compound	symmetry	system	theory	result	measured
MoSn3S8	R-3m	Al atom occupying a Sn lattice site, 1 in 6	r2SCAN	lattice constant a 7.287 Å; lattice parameter c 17.55 Å; average distance from the impurity site to the 6 nearest atoms 2.456 Å; volume change per atom -2.429 %	-
Ta6GeSi	Pm-3	In substituting for Si, 1 in 4	r2SCAN	lattice constant a 5.156 Å; average distance from the impurity site to the 12 nearest atoms 2.979 Å; volume change per atom 1.679 %	-
Pt3Au2Cu	C2/m	-	PBEsol	lattice constant a 9.354 Å; lattice parameter b 2.774 Å; lattice parameter c 7.656 Å; crystallographic density Dx 19.19 g/cm3; average nearest-neighbor distance ⟨dNN⟩ 2.692 Å; interaxial angle β in the conventional cell 114.8 deg	-
rock-salt ScN	Fm-3m	-	PBE	lattice constant a 4.518 Å; crystallographic density Dx 4.246 g/cm3; average nearest-neighbor distance ⟨dNN⟩ 2.259 Å; shortest interatomic distance 2.259 Å	a = 4.44 Å (diffraction), density = 4.21 g/cm³ (B1)
TaWN2	Pmm2	-	r2SCAN	lattice constant a 2.881 Å; lattice parameter b 8.700 Å; lattice parameter c 5.010 Å	-
AlN	-	C atom occupying a N lattice site, 6.25% C	r2SCAN	lattice constant a 3.127 Å; lattice parameter c 4.962 Å; average distance from the impurity site to the 4 nearest atoms 1.963 Å; volume change per atom 1.135 %	-
CGe4Si7	Cm	-	r2SCAN	lattice constant a 14.05 Å; lattice parameter b 3.750 Å; lattice parameter c 9.039 Å	-
VZrTiN3	P3m1	C substituting for N (next to 3 Ti and 3 V), 1 in 12	PBEsol	lattice constant a 3.046 Å; lattice parameter c 7.388 Å; average distance from the impurity site to the 6 nearest atoms 2.057 Å; volume change per atom 0.538 %	-
Ag2Cu3NiSn2	Amm2	-	PBEsol	lattice constant a 4.369 Å; lattice parameter b 5.511 Å; lattice parameter c 10.04 Å	-
Al4B4Sb5As3	P3m1	Ge atom occupying an As lattice site (next to 4 B), 1 in 9	PBE	lattice constant a 3.888 Å; lattice parameter c 26.56 Å; average distance from the impurity site to the 4 nearest atoms 2.280 Å; volume change per atom -0.396 %	-
Bi3SbTe6	Cm	As substituting for Te (site 3 of 6), 1 in 18	PBE+D3(BJ)	lattice constant a 7.506 Å; lattice parameter b 4.317 Å; lattice parameter c 20.24 Å; average distance from the impurity site to the 3 nearest atoms 2.847 Å; volume change per atom -1.826 %	-
KMo2AgC2	P-6m2	Pt atom occupying an Ag lattice site, 1 in 4	PBE	lattice constant a 3.156 Å; lattice parameter c 10.88 Å; average distance from the impurity site to the 12 nearest atoms 3.015 Å; volume change per atom -1.202 %	-
WMoS2Te2	P-6m2	Al atom occupying a Mo lattice site, 1 in 4	PBE+D3(BJ)	lattice constant a 3.332 Å; lattice parameter c 12.70 Å; average distance from the impurity site to the 6 nearest atoms 2.440 Å; volume change per atom 0.120 %	-
NbH	-	film, in (001) orientation,, about 8 Å thick	PBEsol	lattice constant a 3.159 Å; thickness excluding van der Waals radii 6.104 Å	-
Co3NiB2	Cmmm	Ga atom occupying a Co lattice site (site 3 of 3), 1 in 18	PBEsol	lattice constant a 4.172 Å; lattice parameter b 7.026 Å; lattice parameter c 6.937 Å; average distance from the impurity site to the 15 nearest atoms 2.472 Å; volume change per atom 0.851 %	-
SnGe9	Cm	P atom occupying a Ge lattice site (site 8 of 9), 1 in 27	PBEsol	lattice constant a 7.081 Å; lattice parameter b 4.095 Å; lattice parameter c 16.74 Å; average distance from the impurity site to the 4 nearest atoms 2.436 Å; volume change per atom 0.049 %	-
Cd3SSeTe	Cm	-	PBEsol	lattice constant a 14.39 Å; lattice parameter b 4.343 Å; lattice parameter c 6.115 Å; crystallographic density Dx 5.526 g/cm3; average nearest-neighbor distance ⟨dNN⟩ 2.595 Å; interaxial angle β in the conventional cell 115.1 deg	-
Th5Bi3	P6_3/mcm	-	r2SCAN	lattice constant a 9.576 Å; lattice parameter c 6.494 Å	-
NbWS2Se2	P-6m2	vanadium atom occupying a Nb lattice site, 1 in 4	PBE+D3(BJ)	lattice constant a 3.259 Å; lattice parameter c 12.40 Å; average distance from the impurity site to the 6 nearest atoms 2.498 Å; volume change per atom -1.083 %	-
SnSiO4	Cmmm	Cl atom occupying an O lattice site (4-fold site), 1 in 16	PBEsol	lattice constant a 6.146 Å; lattice parameter b 6.791 Å; lattice parameter c 3.150 Å; average distance from the impurity site to the 4 nearest atoms 2.520 Å; volume change per atom 10.05 %	-
TaIrO4	Pmn2_1	-	PBEsol	lattice constant a 3.093 Å; lattice parameter b 9.296 Å; lattice parameter c 4.669 Å	-
wurtzite CdS	P6_3mc	Br atom occupying a S lattice site, under +0.75% of biaxial strain in the (0001) plane, 1 in 18	PBE	lattice constant a 4.235 Å; lattice parameter c 6.908 Å; average distance from the impurity site to the 4 nearest atoms 2.914 Å; volume change per atom 1.642 %	-
Mg3B2S6	Pnnm	-	PBE	lattice constant a 5.648 Å; lattice parameter b 6.821 Å; lattice parameter c 10.60 Å; crystallographic density Dx 2.333 g/cm3; average nearest-neighbor distance ⟨dNN⟩ 2.035 Å; mean B–neighbor distance (3 nearest neighbors) 1.835 Å	-
Mg2GeSiN4	Pc	-	PBE	lattice constant a 5.125 Å; lattice parameter b 6.583 Å; lattice parameter c 5.421 Å; crystallographic density Dx 3.729 g/cm3; average nearest-neighbor distance ⟨dNN⟩ 1.870 Å; interaxial angle β in the conventional cell 90.03 deg	-